Computed values

Crystal & Space group & Method & Result & experiment \\
\hline
BiCr4Se8 & R-3m & DFT (r2SCAN) & field gradient Vzz (Bi) -16.6 ×10²¹ V/m²; field gradient's asymmetry (Bi) 0.00; quadrupole coupling size (Bi) 170 MHz; highest NQR line (Bi) 28.3 MHz & - \\
La6ReO12 & R-3 & DFT (r2SCAN) & computed band gap 0.41 eV & - \\
Sr2Ni4InGe3 & P-4m2 & DFT (r2SCAN) & mean Bader charge (Sr) 1.36 e; mean Bader charge (Ni) -0.40 e; mean Bader charge (In) 0.16 e; mean Bader charge (Ge) -0.42 e & - \\
Y$_{2}$Pt$_{3}$AuGe$_{4}$ & P$\bar{4}$m2, tetragonal & DFT (r2SCAN) & unscreened plasma energy of free electrons 5.24 eV; least unscreened plasma energy over polarisations 4.43 eV; lowest plasmon 15.56 eV; plasmonic quality −ε1/ε2 at 633 nm 0.24; sunlight absorbed by an opaque piece 43 %; daylight through a 10 nm film 37 % & - \\
C$_{22}$H$_{24}$Cd$_{2}$N$_{6}$O$_{14}$ & P$\bar{1}$, triclinic & r²SCAN+rVV10 & energy above hull 176 meV/atom; cohesive energy 4.88 eV/atom; density 2.14 g/cm³ & - \\
RbMgZnCl$_{5}$ & C2/c, monoclinic & r²SCAN+rVV10 shifted to the HSE06 gap & refractive index at long wavelengths 1.68; electronic permittivity 2.81; refractive index at 589 nm 1.70; birefringence at long wavelengths 0.020; birefringence at 589 nm 0.022; Abbe number 47 & - \\
Mn4CoIrSi2 & P-4m2 & DFT (r2SCAN) & site moments (Co) 1.39 μB; site moments (Ir) 0.03 μB & - \\
Sr$_{2}$WMoO$_{6}$ & P2$_{1}$/c, monoclinic & r²SCAN+U & bulk over shear modulus 2.32; longitudinal sound speed 6.18 km/s; transverse sound speed 3.23 km/s; mean sound speed 3.62 km/s; Debye temperature 458 K; minimum lattice thermal conductivity 1.3 W/(m K) & - \\
Cs$_{2}$Se$_{2}$Br & C2/m, monoclinic & r²SCAN+rVV10 & volume 41.0 Å³ per atom & - \\
Th$_{9}$PaO$_{20}$ & P$\bar{1}$, triclinic & r²SCAN shifted to the HSE06 gap & refractive index at long wavelengths 2.06; electronic permittivity 4.22; refractive index at 589 nm 2.12; birefringence at long wavelengths 0.028; birefringence at 589 nm 0.056; onset of direct absorption at 1 per μm 2.37 eV & - \\
Ruddlesden-Popper K$_{3}$Cu$_{2}$F$_{7}$ & - & DFT (r2SCAN) & bulk over shear modulus 2.59; longitudinal sound speed 4.92 km/s; transverse sound speed 2.49 km/s; mean sound speed 2.79 km/s; Debye temperature 343 K; minimum lattice thermal conductivity 0.94 W/(m K) & - \\
Cs$_{3}$FeCl$_{5}$ & I4/mcm, tetragonal & hybrid DFT (HSE06) & computed least direct gap 3.63 eV & - \\
C14H40N6O16 & P-1 & r²SCAN+rVV10 & mean Bader basin volume (C) 6.8 Å³; mean Bader basin volume (H) 3.7 Å³; mean Bader basin volume (O) 17.5 Å³; mean Bader basin volume (N) 11.9 Å³ & - \\
Rh$_{14}$CuZn & P4/mmm, tetragonal & DFT (r2SCAN) & width of hyperbolic range 0.00 eV; mean interband ε2 from 800 to 2500 nm 112 & - \\
Mg3Ni2In & Fd-3m & DFT (r2SCAN) & reflectance (450 nm) 62 %; reflectance (550 nm) 67 %; reflectance (633 nm) 68 %; reflectance (650 nm) 69 % & - \\
ScPaVO6 & C2 & DFT (r2SCAN) & formation energy -3.40 eV per atom & - \\
cristobalite-type PON & I2$_{1}$2$_{1}$2$_{1}$, orthorhombic & DFT (r2SCAN) & hydrostatic bulk modulus 53.2 GPa & PON (alloy, I-42d): bulk modulus 71 GPa (X-ray diffraction in a diamond anvil cell to 48 GPa) \\
IrTe2 & C2 & r²SCAN+rVV10 & states at the Fermi level per eV per atom of its element (Ir 5d) 0.19; states at the Fermi level per eV per atom of its element (Te 5s) 0.009; states at the Fermi level per eV per atom of its element (Te 5p) 0.26 & - \\
Ca$_{3}$SbBO$_{3}$ & P6$_{3}$/mmc, hexagonal & r²SCAN with spin–orbit coupling & valence spin splitting 0.00 meV; valence spin splitting coefficient α 0.00 eV Å; conduction spin splitting 0.00 meV; conduction spin splitting coefficient α 0.00 eV Å & - \\
Y$_{5}$Sn$_{2}$Ge$_{2}$ & Cmce, orthorhombic & DFT (r2SCAN) & absorption of a small sphere in water (400 to 700 nm) 17 μm²/μm³; absorption of a small sphere in water (700 to 1350 nm) 6.4 μm²/μm³ & - \\
AlTa$_{4}$Se$_{8}$ & F$\bar{4}$3m, cubic & DFT (r2SCAN) & plasma frequency 1.28 eV; rms Fermi velocity 1.52 ×10⁵ m/s; resistivity times mean free path 48.1 ×10⁻¹⁶ Ω m² & - \\
HfZrRh$_{2}$ & Cmcm, orthorhombic & DFT (r2SCAN) & mean Bader charge (Hf) 1.67 e; mean Bader charge (Zr) 1.63 e; mean Bader charge (Rh) -1.65 e & - \\
NaTl$_{2}$TiBr$_{6}$ & P$\bar{1}$, triclinic & r²SCAN+U+rVV10 & site moments (Ti) 0.88 μB & - \\
ScCuAl & Imma & DFT (r2SCAN) & mean Bader charge (Sc) 1.45 e; mean Bader charge (Cu) -1.51 e; mean Bader charge (Al) 0.07 e & - \\
TiV6Fe2 & C2/m & DFT (r2SCAN) & volume 12.9 Å³ per atom & - \\
ScAgAl & P-62m & DFT (r2SCAN) & electrons per atom (filled shells, Sc 3d) 1.9; band centre from the Fermi level (filled shells, Sc 3d) -1.91 eV; electrons per atom (filled shells, Ag 4d) 9.7; band centre from the Fermi level (filled shells, Ag 4d) -5.86 eV; electrons per atom (filled shells, Al 3p) 2.6; band centre from the Fermi level (filled shells, Al 3p) -2.75 eV & - \\
Na$_{2}$Li$_{2}$TiSe$_{4}$ & I$\bar{4}$2m, tetragonal & r²SCAN+rVV10 & nearest neighbours (Ti–Se) 2.37 Å; nearest neighbours (Li–Se) 2.60 Å; nearest neighbours (Na–Se) 2.83 Å & - \\
Ni$_{2}$IrCu & P4/mmm, tetragonal & DFT (r2SCAN) & mean spins with what they induce (Ni) 0.59 μB; mean spins with what they induce (Ir) 0.57 μB & - \\
GdAg$_{2}$InO$_{4}$ & P$\bar{3}$m1, trigonal & r²SCAN shifted to the HSE06 gap & refractive index at 589 nm (across c) 2.27; refractive index at 589 nm (along c) 2.17 & - \\
Sc4BiSb3 & I4/mmm & r²SCAN+rVV10 & reflectance (450 nm) 45 %; reflectance (550 nm) 44 %; reflectance (633 nm) 45 %; reflectance (650 nm) 45 % & - \\
TlHgIrCl$_{6}$ & P312, trigonal & r²SCAN+rVV10 & electrons per atom (filled shells, Tl 6s) 2.0; band centre from the valence band top (filled shells, Tl 6s) -3.70 eV; electrons per atom (filled shells, Tl 6p) 0.7; electrons per atom (filled shells, Hg 5d) 10; band centre from the valence band top (filled shells, Hg 5d) -6.08 eV; electrons per atom (filled shells, Ir 5d) 7.4 & - \\
Sc$_{3}$C$_{2}$ & R$\bar{3}$c, rhombohedral & DFT (r2SCAN) & mean Bader charge (Sc) 1.61 e; mean Bader charge (C) -2.42 e & - \\